Calculations on the (11-20) surface of K2ClBr [R-3m] (4.4 Å film) with LDA yield a mean nearest-neighbour (NN) spacing of 2.945 Å, a film thickness t from the outermost nuclear positions of 2.391 Å and a separation of the closest pair of atoms of 2.904 Å.
With PBEsol, we obtain for MnP-type tungsten phosphide [Pnma, No. 62] a V/N of 14.3 A^3/atom. Measurements on it find a volume of 14.39 Å³/atom (diffraction).
With MACE-MPA-0 (machine-learned potential), we obtain for a (001)-oriented surface of orthorhombic Ta₂VC₃ (tantalum vanadium carbide) [Immm, No. 71] (9.3 Å thick) a surface energy of 2.73 J/m^2.
With PBE, we obtain for a (110)-oriented surface of tetragonal CoNi₄Al₅ intermetallic [P4/m, No. 83] (9.1 Å thick) an electronic DOS in a window of about ±0.2 eV centered on the Fermi energy of 0.571 states/eV per atom, a spin polarisation in the vicinity of the Fermi level of 3.02 % and a highest spin moment of any atom of 0.118 μ_B.
Calculations on yttrium replacing strontium (YSr) in tetragonal SrPd₂Ge₂ (strontium palladium germanide) [I4/mmm, No. 139] (sublattice concentration 1/5) with PBE yield an electronic DOS in a window of about ±0.4 eV centered on the Fermi energy of 0.554 states/eV per atom.
With LDA, we obtain for delta′-dititanium nitride (001) [I4₁/amd, No. 141] (4.4 Å thick) a surface energy of 2.18 J/m^2.
With PET-OMAD-S (machine-learned potential), we obtain for tetragonal SnPbSi₂Ge₄ [I4̄, No. 82] a compression modulus of 59 GPa.
Calculations on the (001) surface of LaNiSi2 [Cmcm] (4.1 Å film) with PBE yield a surface energy of 1.32 J/m^2.
With r2SCAN, we obtain for a (100)-oriented surface of monoclinic CoAl₆ intermetallic [C2/m, No. 12] (4.3 Å thick) (remark: doubtful: it includes the strain energy of another functional's geometry) a surface energy of 1.33 J/m^2.
With PBE+D3(BJ), we obtain for a nanosheet of monoclinic ordered W₀.₅Mo₀.₅S₂ [C2/m, No. 12] (1 monolayer) a cleavage energy Ecl of 0.54 J/m^2.
With PBE, we obtain for orthorhombic YScInN₃ (yttrium scandium indium nitride) [Imm2, No. 44] a calculated bandgap of 1.21 eV.
Calculations on the (100) surface of KLi2PS4 [I-42m] (16.3 Å film) with HSE06@PBE yield an ionization energy of 6.54 eV.
Calculations on a (111)-oriented surface of cubic nickel (Ni) [Fm3̄m, No. 225] (10.2 Å thick) with PBE yield a workfunction of 5.03 eV. When the (111) surface of Ni (Fm-3m) is measured, the work function is 5.22 eV (fcc, single crystal, (111) face, thermionic emission).
Calculations on FeB-type titanium monosilicide (010) [Pnma, No. 62] (3.6 Å thick) with PBEsol yield a mean nearest-neighbour (NN) spacing of 2.471 Å, a film thickness t from the outermost nuclear positions of 2.096 Å and a separation of the closest pair of atoms of 2.385 Å.
Calculations on bismuth replacing germanium (BiGe) in orthorhombic Ta₂W₃Ge₂Si₈ [Fmm2, No. 42] (with 25% bismuth) with LDA yield an electronic DOS in a window of about ±0.4 eV centered on the Fermi energy of 0.262 states/eV per atom.
With MACE-MPA-0 (machine-learned potential), we obtain for orthorhombic Hf₄Sc₂FeSb₂ (hafnium scandium iron antimonide) [Amm2, No. 38] a formation energy from the elements of -0.41 eV/atom.
Calculations on Na3As-type sodium antimonide (0001) (9.5 Å thick) with SCAN yield a calculated min. direct gap of 1.005 eV. As measured, Na3Sb (hexagonal, Na3As type, P63/mmc) has a band gap of 1.1 eV (n-type).
Calculations on a nanosheet of orthorhombic ordered SnS₁.₅Se₀.₅ [Pmn2₁, No. 31] (2 layers thick) with HSE06@PBE yield a calculated bandgap of 1.66 eV.
With r2SCAN, we obtain for a (111)-oriented surface of cubic Ti₃Ag intermetallic [Pm3̄m, No. 221] (7.0 Å thick) a surface energy of 1.87 J/m^2.
With PET-MAD-S 1.6 (machine-learned potential), we obtain for orthorhombic ordered Zr₀.₅Ti₀.₅WN (010) [Amm2, No. 38] (10.6 Å thick) (remark: doubtful: the cells may differ in a second way, such as a distortion that only some of them made, so their differences needn't come from the stated change) a surface energy of 2.64 J/m^2.
With r²SCAN+D3(BJ), we obtain for chlorine replacing sulfur (ClS) (site 2 of 6) in monoclinic TaMo₃S₆Se₂ [Pm, No. 6] (sublattice concentration 1/12) (remark: doubtful) an electronic DOS in a window of about ±0.4 eV centered on the Fermi energy of 0.146 states/eV per atom.
With HSE03, we obtain for a sheet of BiSbSTe2 [R3m] (3 layers) (remark: doubtful: the gap is so narrow that the bands may be crossed or inverted) a calculated bandgap of 0.13 eV.
With vdW-DF, we obtain for sodium replacing strontium (NaSr) in trigonal ordered Ba₀.₅Sr₀.₅Ga₁.₅Al₀.₅ [P3m1, No. 156] (sublattice concentration 1/4) an electronic DOS in a window of about ±0.4 eV centered on the Fermi energy of 0.537 states/eV per atom.
Calculations on SnSiO4 [P2] with HSE06@PBE yield a calculated bandgap of 4.42 eV.
Calculations on hexagonal sodium bismuthide (0001) [P6₃/mmc, No. 194] (4.8 Å thick) with PBEsol yield an ionization energy of 2.78 eV.
With PBE, we obtain for a neutral molybdenum vacancy defect (VMo) (site 1 of 2) in trigonal ordered W₀.₅Mo₀.₅N [P3m1, No. 156] (supercell size: 32 atoms, reference: pure elements) an energy of formation of 0.42 eV.
Calculations on bromine replacing sulfur (BrS) (next to 1 Cd and 3 Zn) in trigonal ordered Cd₀.₅Zn₀.₅S [P3m1, No. 156] (sublattice concentration 1/18) with PBEsol yield a substitutional energy of 1.26 eV.
Calculations on B20 cobalt monosilicide (001) (6.6 Å thick) with PBEsol yield a workfunction of 4.65 eV. In experiments on CoSi (P213), the work function is 4.87 eV (polycrystal).
Calculations on rhombohedral CdZrS₃ (cadmium zirconium sulfide) [R3̄c, No. 167] with HSE06@PBE yield a calculated bandgap of 2.16 eV.
With HSE06@PBE, we obtain for monoclinic ordered Ga₀.₈Al₀.₂As (010) [Cm, No. 8] (4.1 Å thick) a calculated bandgap of 2.29 eV. In the lab, Ga0.8Al0.2As (alloy, F-43m) shows a band gap of 1.7 eV (film, host layers of quantum well solar cell).
With SevenNet-0 (machine-learned potential), we obtain for a (100)-oriented surface of tetragonal SrAg₂Si₂ (strontium silver silicide) [I4/mmm, No. 139] (6.5 Å thick) a surface energy of 0.73 J/m^2.
With PBEsol, we obtain for the (001) surface of galena (PbS) [Fm-3m] (9.0 Å film) (remark: doubtful: it includes the strain energy of another functional's geometry) a surface energy of 0.31 J/m^2.